* Mg<sub>10</sub>PdNi<sub>3</sub> (space group P6<sub>3</sub>/mmc, #194): PBE net magnetic moment 0.00 μB per atom
* Na<sub>10</sub>EuPb<sub>12</sub> (space group I-43m, #217): PBE+U net magnetic moment 0.30 μB per atom
* Mn<sub>3</sub>P<sub>2</sub>O<sub>10</sub> (space group P2<sub>1</sub>/c, #14): PBE+U net magnetic moment 0.73 μB per atom
* CoRhAl (space group Pmmm, #47): r²SCAN net magnetic moment 0.81 μB per atom
* manganese diselenide (space group Fd-3m, #227): r²SCAN net magnetic moment 1.00 μB per atom [observed: MnSe2 (P-3m1): saturation moment per atom 1.3 μB (monolayer, film, approximate, MBE-grown on GaSe-seeded GaAs)]
* Fe<sub>3</sub>Ni<sub>2</sub> (space group P4/mmm, #123), -1% biaxial strain in the (001) plane: PBEsol net magnetic moment 1.66 μB per atom [observed: unstrained Fe0.6Ni0.4 (alloy, Fm-3m): saturation moment per atom 1.673 μB (5 K, SQUID magnetometry)]
* W2TaReS8 (space group P-6m2), -2% uniaxial strain along [11-20]: PBE+D3(BJ) net magnetic moment 0.05 μB per atom
* iron monoantimonide (space group Cmcm, #63), +1% biaxial strain in the (001) plane: PBE net magnetic moment 0.00 μB per atom